* Hf2S3O (001) surface (P21, No. 4), film 6.6 angstroms in thickness: HSE06@PBE calculated band gap 2.67 eV
* W2SeTe3 (Pm), sheet, 1 layer: vdW-DF-cx (remark: doubtful: the gap is so narrow that the bands may be crossed or inverted) calculated band gap 0.04 eV
* GaAlIn2Sb4 (I-42m, No. 121): GW (G0W0 from PBE) calculated band gap 0.67 eV
* bismuth oxyselenide (Bi2O2Se) (I4/mmm, No. 139), (101) slab, film 7.4 angstroms in thickness: DFT (PBEsol) calculated band gap 1.71 eV
* Al2O3 (R3m), (11-20) surface, 9.1 Å film: HSE06@PBE calculated band gap 4.98 eV [measured: bulk Al2O3 (α (sapphire), R-3c): band gap = 8.8 eV]
* rock-salt aluminium nitride (001) surface, film 10.1 angstroms in thickness: PBE0@PBE calculated band gap 5.14 eV [measured: bulk AlN (2H, P63mc): band gap = 6.2 eV (direct)]
* SnBiSbTe4 (R3m): rev-vdW-DF2 calculated band gap 0.23 eV
* ZnCd3Te2Se2 (Cmm2): DFT (PBEsol) calculated band gap 0.62 eV
* θ-tantalum(III) nitride (11-20) surface (P-6m2, No. 187), film 8.8 angstroms in thickness: DFT-LDA calculated band gap 0.00 eV [measured: bulk TaN (ε, hexagonal, P-62m): band gap = 0 eV (a metal, no gap)]
* Cd2ZnTe3 (P3m1), (11-20) surface, 9.0 Å film: hybrid DFT (HSE06) calculated band gap 2.39 eV
* WMoBa2O8 (I-4, No. 82): PBE0@PBE calculated band gap 6.72 eV
* YKF2I2 (R3m, No. 160): DFT (r2SCAN) calculated band gap 0.61 eV
* Co2C (Pnnm), (001) surface, 7.1 Å film: DFT (PBE) calculated band gap 0.00 eV
* bulk Janus 3R-MoSSe: r²SCAN+rVV10 calculated band gap 0.75 eV [measured: MoSSe (Janus 1H monolayer, P3m1): optical gap = 1.75 eV (monolayer, 77 K, photoluminescence)]
* rock-salt TiN (Fm-3m), (110) surface, 9.0 Å film: rVV10 calculated band gap 0.00 eV [measured: bulk TiN (rock-salt (B1), Fm-3m): band gap = 0 eV (a metal, no gap)]
* Al3GaAs4 (Amm2, No. 38): DFT (PBEsol) calculated band gap 1.06 eV [measured: Ga0.25Al0.75As (alloy, F-43m): band gap = 2.0 eV (300 K, indirect, Schottky barrier photoresponse)]